Simulation summary

L12 FePd3 (Pm-3m), at 10 GPa | r2SCAN+rVV10 | net magnetic moment μ 1.10 μB/atom; vs lab value: FePd3 (Pm-3m) at ambient pressure: saturation moment per atom 1.1 μB (magnetic induction)
spinel MgV2O4 (Fd-3m), +0.8% uniaxial strain along [001] | DFT-PBEsol (remark: not the ground state) | net magnetic moment μ 0.54 μB/atom
MgMnCo2 (P4/mmm), -2.25% biaxial strain in the (001) plane, other dimensions held | DFT-PBEsol | net magnetic moment μ 0.81 μB/atom
Ba4MnZn3Ge4 (#121) | PBEsol+SOC | net magnetic moment μ 0.37 μB/atom
CoC2N2SeS (#8) | optB86b-vdW | net magnetic moment μ 0.14 μB/atom
Hf2Mn3Fe (#166) | OFR2 | net magnetic moment μ 0.61 μB/atom
Mn2CoIn (#216) | r2SCAN+rVV10 (remark: not the ground state) | net magnetic moment μ 2.07 μB/atom; vs lab value: saturation moment per atom 0.475 μB (polycrystal, 5 K, SQUID)
MgPt2Ni (Cmmm), +6.75% shear strain between [010] and [100] | hybrid DFT (HSE06) | net magnetic moment μ 0.40 μB/atom
Sr2MnZnO2Se2 (#8) | HSEsol | net magnetic moment μ 0.00 μB/atom
BaMnWO6 (#149) | HSEsol | net magnetic moment μ 0.33 μB/atom
ZrCoNiSi2 (#119), ε_[001] = -1%, uniaxial | DFT-PBEsol | net magnetic moment μ 0.12 μB/atom
AsCrF6 (R-3) | r2SCAN+rVV10 | net magnetic moment μ 0.38 μB/atom
NbAgCo2Ni2 (Imm2) | hybrid DFT (HSE06) | net magnetic moment μ 0.71 μB/atom
Nb3CrRu4 (#229) | DFT (r2SCAN) | net magnetic moment μ 0.50 μB/atom
EuY2O4I (#123) | DFT-PBEsol | net magnetic moment μ 0.75 μB/atom
MnAu2Ga (#225) | DFT (r2SCAN) | net magnetic moment μ 1.07 μB/atom
FePt2Ni (#123), ε_[001] = -2.25%, uniaxial | DFT (LDA) | net magnetic moment μ 1.14 μB/atom
Mn2FeHf3Sb6 (P-31m) | WC | net magnetic moment μ 0.86 μB/atom
Ni2Fe3 (#71) | DFT (r2SCAN) (remark: doubtful: it relaxed to a cell whose proportions differ from the given one's by over 8%) | net magnetic moment μ 2.03 μB/atom; vs lab value: Fe0.6Ni0.4 (alloy, Fm-3m): saturation moment per atom 1.82 μB
Y2RuCo3 (#166), constrained to the Sc2RuCo3 lattice | hybrid DFT (HSE06) | net magnetic moment μ 0.85 μB/atom
BaNiZnCl6 (#149) | TASK | net magnetic moment μ 0.22 μB/atom
TaFePtPd (#119), (001) plane strained biaxially by -1% | DFT (r2SCAN) | net magnetic moment μ 0.53 μB/atom
SrMn2Sb2 (#164), (0001) plane strained biaxially by +2% | DFT (r2SCAN) (remark: not the ground state; doubtful: it relaxed to a cell whose proportions differ from the given one's by over 8%) | net magnetic moment μ 1.99 μB/atom
NiPt4 (#12) | DFT (r2SCAN) | net magnetic moment μ 0.33 μB/atom
InScTi2Ag2 (I4mm) | hybrid DFT (HSE06) | net magnetic moment μ 0.53 μB/atom
RuAgO4 (I-4) | DFT (r2SCAN) (remark: doubtful: it relaxed to a cell whose proportions differ from the given one's by over 8%) | net magnetic moment μ 0.16 μB/atom
MnRh2Al3 (#123) | HISS | net magnetic moment μ 0.54 μB/atom
WMnMoAl (#216), constrained to the WMnFeAl lattice | DFT-PBEsol | net magnetic moment μ 0.00 μB/atom
NiSnF6 (#148), ε_[0001] = -2%, uniaxial | vdW-DF-C09 (remark: doubtful: it relaxed to a cell whose proportions differ from the given one's by over 8%) | net magnetic moment μ 0.25 μB/atom
L12 Ni3In, ε_[110] = +2%, uniaxial | r2SCAN+rVV10 | net magnetic moment μ 0.23 μB/atom
FeNi3 (I4/mmm) | PBEsol+SOC | net magnetic moment μ 1.13 μB/atom; vs lab value: FeNi3 (Pm-3m): saturation moment per atom 1.183 μB (magnetic induction)
Mn3HgS2Se2 (#160) | hybrid DFT (HSE06) (remark: not the ground state) | net magnetic moment μ 1.88 μB/atom